DFT results

SnSi2Ge3 (Cm); DFT-PBEsol; Voigt–Reuss–Hill shear modulus 46.58 GPa; Young's modulus (Voigt–Reuss–Hill average) 114.6 GPa; polycrystalline Poisson's ratio ν (Hill average) 0.230; Vickers hardness (empirical model) 7.034 GPa; polycrystalline P-wave velocity 5.364 km s⁻¹; S-wave velocity of the polycrystalline material 3.177 km s⁻¹
Mg3ZnS2O2 (Cmmm); HSE06@PBE; calculated band gap 3.67 eV
CaCu5-type SrCu5; DFT-r2SCAN; formation energy -0.05 eV/atom
tellurium, slab cut parallel to the (0001) plane, ≈12-Å-thick layer; HSE03; calculated E_g^dir 0.741 eV
SnBiSbTe4 (R3m); rev-vdW-DF2 (remark: doubtful: the gap is so narrow that the bands may be inverted); CBM effective mass 0.11 m_e
ordered W0.5Mo0.5Se2 (#12); PBE+D3(BJ); calculated E_g^dir 1.204 eV [lab value: W0.5Mo0.5Se2 (alloy, P63/mmc): smallest direct gap 1.6 eV (80 K, reflectance)]
β-trigermanium tetranitride (#176), sulfur on the nitrogen site (SN) (site 2 of 2), 1 out of 16; SevenNet-0 (machine-learned potential); ΔE_sub 1.52 eV
Cd6SnSb (#123), lead on the tin site (PbSn), 1 out of 4; DFT-PBEsol; a 5.662 Å; cell parameter along the c axis 5.903 Å; avg. dopant–NN distance (10 neighbors) 3.179 Å; volumetric strain based on volume per atom 0.559 %
Pt2Bi3Sb (#148), (0001)-oriented surface, slab thickness = 11.9 Å; DFT-r2SCAN; mean density of states in a window of roughly ±0.2 eV centred on E_F 0.575 states/eV per atom
BaTaS3 (P63/mmc), (10-10) surface, 17.6 Å film; DFT-PBEsol; γ_surf 0.29 J/m2
Nb2RhGa (#47), (1 1 0)-oriented surface, slab thickness = 11.6 Å; DFT-PBEsol; mean density of states in a window of roughly ±0.2 eV centred on E_F 0.731 states/eV per atom
MgZn4S5, (11-20) film, about 8 Å thick (on the ordered crystal's own axes), with Te for the outermost S; PBE+D3(BJ); ionisation energy 5.61 eV
Ca2Cu (#62), (0 1 0)-oriented surface, slab thickness = 8.3 Å; DFT-r2SCAN (remark: doubtful: it includes the strain energy of another functional's geometry); γ_surf 0.69 J/m2
Sr3CrN3 (#176), (0001)-oriented surface, slab thickness = 7.8 Å; DFT-PBEsol (remark: doubtful: a reported test of magnetic order or of stability may not show what is said of it); γ_surf 0.73 J/m2
wurtzite cadmium(II) telluride (#186); DFT (LDA); calculated E_g^dir 0.672 eV [lab value: CdTe (P63mc): band gap 1.47 eV (film, UV-Vis absorption)]
molybdomenite (lead(II) selenite), (0 0 1)-oriented surface, slab thickness = 19.2 Å; DFT (LDA); calculated band gap 2.96 eV [lab value: bulk PbSeO3 (P21/m): band gap 3.17 eV]